Computed values

Formula	Symmetry	measured	Functional	Remark	Result
CrSmCaO4	#36	-	r2SCAN+U	4f moments left out	maximum on-site magnetic moment 2.31 μ_B; saturation magnetization 0.00 T; energy gain of the FM state over the most stable alternative spin configuration -81 meV per magnetic atom
TiMnGe	P-62m	-	r2SCAN	-	maximum on-site magnetic moment 3.38 μ_B; saturation magnetization 0.66 T; Fermi-level spin polarization magnitude 21 %; energy gain of the FM state over the most stable alternative spin configuration 119 meV per magnetic atom
La2AgIn	Fm-3m	-	PBE	-	maximum on-site magnetic moment 0.09 μ_B; saturation magnetization 0.04 T; Fermi-level spin polarization magnitude 19 %; energy gain of the FM state over the most stable alternative spin configuration 2 meV per magnetic atom
Cr2CuTeS2Cl	#76	-	r2SCAN	-	maximum on-site magnetic moment 2.89 μ_B; saturation magnetization 0.50 T; energy gain of the FM state over the most stable alternative spin configuration 18 meV per magnetic atom
zircon-type USiO4	-	-	r2SCAN	-	maximum on-site magnetic moment 1.67 μ_B; saturation magnetization 0.00 T; energy gain of the FM state over the most stable alternative spin configuration -6 meV per magnetic atom
Th2YbGdSi8	#191	-	r2SCAN	-	maximum on-site magnetic moment 7.05 μ_B; saturation magnetization 0.34 T; Fermi-level spin polarization magnitude 3 %; energy gain of the FM state over the most stable alternative spin configuration 1.6 meV per magnetic atom
MnCoGd2O6	#14	-	PBE	-	maximum on-site magnetic moment 6.79 μ_B; saturation magnetization 0.00 T; energy gain of the FM state over the most stable alternative spin configuration -24 meV per magnetic atom
FeLiK2Cl6	#14	-	r2SCAN+U+rVV10	-	maximum on-site magnetic moment 3.97 μ_B; saturation magnetization 0.00 T; energy gain of the FM state over the most stable alternative spin configuration -119.2 meV per magnetic atom
ZrCrNaF7	#12	-	r2SCAN+U	the magnetic order is undecided	maximum on-site magnetic moment 3.17 μ_B; saturation magnetization 0.00 T; energy gain of the FM state over the most stable alternative spin configuration 0.0 meV per magnetic atom
NiCoFe2	#225	-	r2SCAN	-	maximum on-site magnetic moment 3.12 μ_B; saturation magnetization 2.23 T; Fermi-level spin polarization magnitude 79 %; energy gain of the FM state over the most stable alternative spin configuration 165.7 meV per magnetic atom
Co4MnP	#160	-	r2SCAN	-	maximum on-site magnetic moment 3.69 μ_B; saturation magnetization 1.71 T; Fermi-level spin polarization magnitude 15 %; energy gain of the FM state over the most stable alternative spin configuration 61.7 meV per magnetic atom
VS	Cmcm	-	r2SCAN+rVV10	-	maximum on-site magnetic moment 2.21 μ_B; saturation magnetization 0.00 T; energy gain of the FM state over the most stable alternative spin configuration -353 meV per magnetic atom
TaNiSr2O6	#87	-	r2SCAN	-	maximum on-site magnetic moment 0.91 μ_B; saturation magnetization 0.10 T; energy gain of the FM state over the most stable alternative spin configuration 0.0 meV per magnetic atom
Co2KF6	#74	-	r2SCAN+U	-	maximum on-site magnetic moment 3.13 μ_B; saturation magnetization 0.09 T; energy gain of the FM state over the most stable alternative spin configuration -36 meV per magnetic atom
MnTaB3	#63	-	r2SCAN	-	maximum on-site magnetic moment 2.24 μ_B; saturation magnetization 0.00 T; Fermi-level spin polarization magnitude 0.0 %; energy gain of the FM state over the most stable alternative spin configuration -13 meV per magnetic atom
AlMnFe2	#225	saturation moment per atom = 0.295 μB (spontaneous magnetisation)	r2SCAN	-	maximum on-site magnetic moment 2.70 μ_B; saturation magnetization 1.79 T; Fermi-level spin polarization magnitude 41 %; energy gain of the FM state over the most stable alternative spin configuration 15 meV per magnetic atom